First-principles data

Formula  Space group  Case  Theory  Result  experimental value
wurtzite SZn  -  +1.6% biaxial strain parallel to (0001)  PBE  V/N 21 Å3/atom  unstrained SZn (P63mc): volume = 19.81 Å³/atom (diffraction)
CaC2-type BaO2  -  P = 5 GPa  PBE+D3(BJ)  conduction-band effective mass 0.53 m_e  -
antifluorite Mg2Ge  Fm-3m  -  PBE  bulk modulus 50 GPa  bulk modulus = 54.6 GPa (Voigt average from measured stiffnesses)
GeSi2Sn  No. 115  -2% biaxial strain parallel to (001)  PBEsol  relative change in the (001) interplanar spacing 1.615 %  -
YPb3  Pm-3m  -  PBEsol  v_L (polycrystal) 2.634 km/s; transverse acoustic velocity v_T in polycrystalline form 1.099 km/s; θ_D from the mean sound velocity 122.2 K  -
magnesium mercury sulfide (MgHgS2)  No. 115  -3% uniaxial deformation along [001], cell otherwise fixed  revPBE  calculated electronic band gap 1.4 eV  -
La4PSb3  No. 221  -  PBE  highest zone-center phonon frequency of the computed cell 146.2 cm-1; formation energy referenced to the Fm-3m phases of LaP and LaSb 62.92 meV atom⁻¹  -
RbInSe2  R-3m  -  HSE06@PBE  calculated electronic band gap 1.9 eV  -
K4ClF3  Pm-3m  -  HSE06@PBE  calculated electronic band gap 7.5 eV  -
cubic BiK3  -  -  HSE06@PBE  calculated electronic band gap 0.7 eV  -
Cu-Al compound CuAl3  No. 139  -  PW91  calculated electronic band gap 0.0 eV  -
antifluorite Na2Se  Fm-3m  -  PBE  conduction-band effective mass 0.24 m_e  -
cadmium zinc selenide (CdZnSe2)  No. 115  uniaxial [001] strain of -2%  PBEsol  θ_D from the mean sound velocity 218.9 K  -
LiYS2  R-3m  -  PBEsol  V/N 20 Å3/atom  -
YB2  P6/mmm  on the lattice of LuB2  r2SCAN  resistivity ρ at 300 K 12 μΩ-cm  unstrained YB2 (P6/mmm): resistivity = 39 μΩ cm (300 K)
MgBe2N2  P-3m1  -  PBEsol  lattice parameter a 2.940 Å; c lattice constant 5.066 Å; mass density 3.081 g/cc; average nearest-neighbor distance 1.851 Å; shortest Mg nearest-neighbour distance 2.203 Å; distance from Mg to its farthest first-shell neighbor 2.203 Å  a = 2.955, c = 5.088 Å (diffraction)